First-principles data

Fe2Pd3Ni3 [No. 47], (001) plane strained biaxially by -3% by PBEsol -> mean atomic volume 12 Å3/atom
kesterite-type Cu2CdSnSe4 by HSE06 -> calculated electronic band gap 0.7 eV [measured: Cu2CdSnSe4 (tetragonal, I-42m): band gap = 0.89 eV]
Na3Ba3Sb2Bi [No. 189], strained +3.6% in shear between [11-20] and [0001] by PBEsol -> electron effective mass 0.17 m_e
Cu5FCl4 [No. 139] by r2SCAN -> calculated density 4.807 g/cm3, mean distance to the closest neighbouring atom 2.314 Å, lattice parameter a 8.396 Å, lattice constant c 4.690 Å, average distance from the Cu site to its first coordination shell 2.431 Å
LaHg2Tl [No. 225] by PBEsol (remark: without LO-TO splitting) -> highest phonon wavenumber at q = 0 (without LO–TO splitting) 108 cm-1
Cs2LiYI6 [Fm-3m], -1% uniaxial strain along [110] by MS-PBEl (remark: doubtful) -> hole eff. mass (directional harmonic avg.) 1.092 m_e
CoNiGe2Si2 [No. 160] by r2SCAN -> lattice parameter a 3.865 Å, lattice constant c 19.12 Å, calculated density 6.425 g/cm3, mean distance to the closest neighbouring atom 2.314 Å, shortest Si–X distance (X in the first shell) 2.250 Å, largest Si–ligand distance in the first coordination shell 2.374 Å
Pb3SnS4 [C2/c], -1% uniaxial strain along [001] by HSE06 -> calculated electronic band gap 0.4 eV
ZrSe3 [No. 11] by LDA -> mean atomic volume 22 Å3/atom [measured: volume = 23.89 Å³/atom (diffraction)]
BaAlBO3F2 [P63/m] by r2SCAN (remark: doubtful) -> hole eff. mass (directional harmonic avg.) 4.880 m_e
Sc4FeAl3 [No. 123] by PBEsol+DMFT -> calculated electronic band gap 0.0 eV
D022 TiAl3 [I4/mmm] by r2SCAN -> lattice parameter a 3.824 Å, lattice constant c 8.565 Å, calculated density 3.417 g/cm3, mean distance to the closest neighbouring atom 2.704 Å [measured: a = 3.854, c = 8.584 Å (DO22, powder diffraction), density = 3.369 g/cm³ (D0_22)]